Calculated properties

In experiments on ScSe (Fm-3m), the volume is 20.09 Å³/atom (diffraction). We ran rSCAN on ScSe [P63/mmc] and found that its volume per atom is 20.3 Å³/atom.
When CaF2-type CoSi2 is calculated with HISS, the DOS within ~0.4 eV of E_F is 0.213 states/eV per atom.
We ran HSE06 on ZnCoMn2 [P4mm] (P = 5 GPa) (remark: doubtful: it relaxed to a cell whose proportions differ from the given one's by over 8%) and found that its lowest Γ-point phonon frequency excluding acoustic modes (imaginary reported as negative) is 158.3 cm-1.
We ran HISS on MnCu2SiSe2Te2 [Fmm2] and found that its magnetic moment per atom is 0.62 Bohr magnetons per atom.
We ran Stillinger-Weber (force field) on Cd2ZnHgTe4 [Pmm2] and found that its G_H is 18.53 GPa, its Hill-averaged Young's modulus is 48.88 GPa, its max. Γ phonon freq. (computed cell) is 258.3 cm-1, its energy relative to the composition-weighted average of HgZn3Te4 and HgCd3Te4 in their Pmm2 forms is 4.710 meV atom⁻¹, its ν (Hill average) is 0.319 and its polycrystalline longitudinal sound velocity is 3.296 km/s.
When NiAs-type TiSe (ε_biax = +2% in the (11-20) plane) is calculated with vdW-DF3-opt1 (remark: without LO-TO splitting), the maximum zone-center phonon frequency (no LO-TO splitting) is 255 cm-1.
When CuBa4NaC2O10 [I-42m] (P = 12 GPa) is calculated with DD-RSH-CAM, the calculated energy gap is 5.36 eV.
We ran r2SCAN on CuTi3B4 [Pmmm] and found that its DOS within ~0.2 eV of E_F is 0.342 states/eV per atom.